Calculated properties

* monoclinic InGa<sub>2</sub>Sb<sub>3</sub> in Cc, Ti<sub>Ga</sub> defect (site 1 of 2), sublattice concentration 1/12: DFT (PBEsol) (remark: doubtful: the moment doesn't fit the electron count, so bands are partly filled on this k-mesh) net spin magnetization integrated over the cell 0.750 μ_B, maximum local spin moment 0.642 μ_B
* tetragonal HoAu<sub>2</sub> in I4/mmm, (001)-oriented surface, 4.5 Å thick layer: HISS work function φ 4.37 eV
* ScTe<sub>3</sub>, freestanding sheet: hybrid DFT (HSE06) electronic density of states near the Fermi level (within about 0.4 eV) 0.201 states/eV per atom
* tetragonal Rh<sub>8</sub>Al in I4/mmm: PET-OMAD-S (machine-learned potential) (remark: without LO-TO splitting) ω<sub>max</sub>(Γ) 299 cm^-1
* trigonal PtF<sub>3</sub> in P321: DFT (r2SCAN) (remark: doubtful: it includes the strain energy of another functional's geometry) E<sub>form</sub> -1.22 eV/atom
* tetragonal ScHfIr<sub>2</sub> in P4/mmm: PET-MAD-S 1.6 (machine-learned potential) E<sub>form</sub> -1.07 eV/atom
* tetragonal VCoPt<sub>14</sub> in P4/mmm, Co<sub>Pt</sub><sup>0</sup> defect (site 1 of 5), 32-site supercell: DFT (PBEsol) electronic density of states near the Fermi level (within about 0.4 eV) 1.240 states/eV per atom, spin polarization ratio near the Fermi energy -15.51 %, net spin magnetization integrated over the cell 9.949 μ_B, maximum local spin moment 2.092 μ_B
* tetragonal TiRh<sub>2</sub>Al in I4/mmm, Ti<sub>Al</sub><sup>0</sup> defect, relative to the pure elements, supercell of 32 atoms: r²SCAN+SOC (remark: doubtful: it includes the strain energy of another functional's geometry) defect formation enthalpy ΔH<sub>f</sub> 1.35 eV
* A15 Mo<sub>3</sub>Ir, Pt<sub>Ir</sub> defect, sublattice concentration 1/8: optB88-vdW electronic density of states near the Fermi level (within about 0.4 eV) 1.089 states/eV per atom
* NiAg8In5 in Amm2: DFT (PBEsol) E<sub>form</sub> -0.02 eV/atom
* triclinic Cd<sub>3</sub>Hg<sub>2</sub>ZnSbSe<sub>5</sub> in P1, pair in the middle configuration: DFT (r2SCAN) (remark: doubtful) defect pairing energy (negative when pairing is favourable) -0.391 eV
* Ca6MoWO12 in R-3: PET-MAD-S 1.6 (machine-learned potential) single-crystal elastic constant C44 42.54 GPa, highest Gamma-point phonon wavenumber of the calculated cell 805.0 cm^-1, enthalpy of mixing ΔH<sub>mix</sub> from the R-3 end members Ca<sub>3</sub>MoO<sub>6</sub> and Ca<sub>3</sub>WO<sub>6</sub> 2.143 meV per atom, Poisson's ratio (Voigt–Reuss–Hill average) 0.314, polycrystalline longitudinal sound velocity 6.453 km/s, v<sub>t</sub> (polycrystal) 3.359 km/s
* tetragonal TaIr in P4/mmm, (110)-oriented surface, 6.0 Å thick layer: DFT (PBEsol) electronic density of states near the Fermi level (within about 0.2 eV) 1.129 states/eV per atom
* orthorhombic CaMg<sub>2</sub>Ir in Cmcm, (100)-oriented surface, 10.6 Å thick layer: DFT (PBEsol) work function φ 3.42 eV
* monoclinic NbWMo<sub>2</sub>C<sub>2</sub> in P2<sub>1</sub>: DFT (PBEsol) (remark: without LO-TO splitting) ω<sub>max</sub>(Γ) 735 cm^-1
* Ba2PoMnO6 in Fm-3m: DFT (PBEsol) (remark: not the ground state) magnetic moment per atom 0.30 μB/atom
* NbMo3S4Se4 in Pmm2, neutral Mo vacancy (site 1 of 3), 24-atom cell: r²SCAN+D3(BJ) electronic density of states near the Fermi level (within about 0.4 eV) 0.610 states/eV per atom
* Ni5Cu3In4 in P2/m: DFT (PBEsol) electronic density of states near the Fermi level (within about 0.4 eV) 0.505 states/eV per atom
* monoclinic CaAl<sub>2</sub>SiO<sub>6</sub> in Cc, Ge<sub>Al</sub> defect (4-fold site), sublattice concentration 1/8: r²SCAN+D3(BJ) (remark: doubtful: it includes the strain energy of another functional's geometry) ΔE<sub>sub</sub> 5.72 eV
* hexagonal LiAuC<sub>2</sub> in P-6m2: sX-LDA calculated E<sub>gap</sub> 2.05 eV
* rhombohedral La<sub>2</sub>CoMnO<sub>6</sub>: DFT (PBEsol) magnetic moment per atom 0.60 μB/atom; vs expt.: La2CoMnO6 (P21/c): saturation moment per atom 0.568 μB (powder, 5 K, vibrating-sample magnetometry at 5 T)
* tetragonal Fe<sub>4</sub>CoAl in P4/mmm: DFT (PBEsol) single-crystal elastic constant C13 156.2 GPa, single-crystal elastic constant C33 310.9 GPa, single-crystal elastic constant C44 141.5 GPa, maximum local spin moment 2.409 μ_B, Poisson's ratio (Voigt–Reuss–Hill average) 0.264, polycrystalline longitudinal sound velocity 6.677 km/s
* Nb3In in Pm-3n, Au substituting for In, 12.5% Au: DFT (PBEsol) electronic density of states near the Fermi level (within about 0.4 eV) 1.261 states/eV per atom
* tetragonal Ag<sub>4</sub>CuAuN<sub>2</sub>Te<sub>8</sub> in P-4: hybrid DFT (HSE06) (remark: doubtful: the cell and its end members may not have kept one structure) enthalpy of mixing ΔH<sub>mix</sub> from the P-421m end members Ag<sub>2</sub>CuNTe<sub>4</sub> and Ag<sub>2</sub>AuNTe<sub>4</sub> 1.541 meV per atom
* hexagonal Mg<sub>2</sub>FeGa<sub>3</sub> in P6<sub>3</sub>/mmc, (10-10)-oriented surface, 4.5 Å thick layer: hybrid DFT (HSE06) (remark: doubtful) spin polarization ratio near the Fermi energy 18.48 %
* tetragonal FeCoSn<sub>4</sub> in I422: DFT (PBEsol) cell parameter a 6.321 Å, lattice constant c 5.375 Å, crystal density 9.117 g cm⁻³, avg. NN distance r<sub>NN</sub> 2.705 Å, smallest interatomic separation 2.687 Å
* tetragonal Ti<sub>3</sub>Ta<sub>2</sub>NbRu<sub>6</sub> in I4mm, V<sub>Ti</sub><sup>0</sup> defect (site 3 of 3), 24-site supercell: r²SCAN-L electronic density of states near the Fermi level (within about 0.4 eV) 0.621 states/eV per atom
* orthorhombic MgTbNi in Cmcm, (001)-oriented surface, 9.8 Å thick layer: DFT (PBEsol) E<sub>surf</sub> 1.23 J m-2
* Sc3Si5 in P1, neutral Sc vacancy (8-fold site), 32-atom cell, Si-rich: SCAN+rVV10 (remark: doubtful: it includes the strain energy of another functional's geometry) defect formation enthalpy ΔH<sub>f</sub> 2.09 eV
* orthorhombic Ba<sub>4</sub>ZnAg<sub>3</sub>Pb<sub>4</sub> in Imm2: DFT (PBEsol) (remark: doubtful: the cells may differ in a second way, such as a distortion that only some of them made, so their differences needn't come from the stated change) enthalpy of mixing ΔH<sub>mix</sub> from the P63/mmc end members BaZnPb and BaAgPb -3.064 meV per atom
* hexagonal MgCdZnO<sub>3</sub> in P6<sub>3</sub>mc, V<sub>O</sub><sup>0</sup> defect (next to 1 Mg and 3 Zn), 48-site supercell: DFT (r2SCAN) average displacement of first-nearest-neighbor atoms away from the defect site -0.050 Å, largest host-atom relaxation distance 0.065 Å
* monoclinic RbHgBr<sub>3</sub> in C2/m, (001)-oriented surface, 10.2 Å thick layer: hybrid DFT (HSE06) calculated E<sub>gap</sub> 3.72 eV